S4SnZr, 2D sheet by optB88-vdW → theoretical minimum vertical band gap 0.764 eV
F4PdSr [#140] by GGA-PBE (remark: doubtful) → mh* (harmonic average over directions) 5.013 mₑ
GaN4ScY2 [#8], on the lattice of Y2ScInN4 by GGA-PBEsol (remark: doubtful: a control may not isolate what it is meant to, or may not be quite as described) → electron effective mass 0.34 mₑ
ordered SnS1.5Se0.5 [#156] by HSE06@PBE → theoretical minimum vertical band gap 1.411 eV
Hf3ZrO8 [P1] by GGA-PBE (remark: without LO-TO splitting) → highest Γ-point phonon frequency 744 cm^-1
In3Na5O4 [Pmm2], +0.5% uniaxial strain along [010] by GGA-PBE → energy relative to the unstrained structure 0.022 meV atom⁻¹, uniaxial stress (+ tensile, − compressive) 0.162 GPa
ordered In0.5Al0.5Sb [#115] by GGA-PBEsol → theoretical minimum vertical band gap 0.264 eV
antiperovskite Ca3PbO [Pm-3m], +1% uniaxial strain along [110] by MACE-MPA-0 (machine-learned potential) → mean atomic volume 24 Å³ per atom [measured: unstrained Ca3PbO (Pm-3m): volume = 22.77 Å³/atom (diffraction)]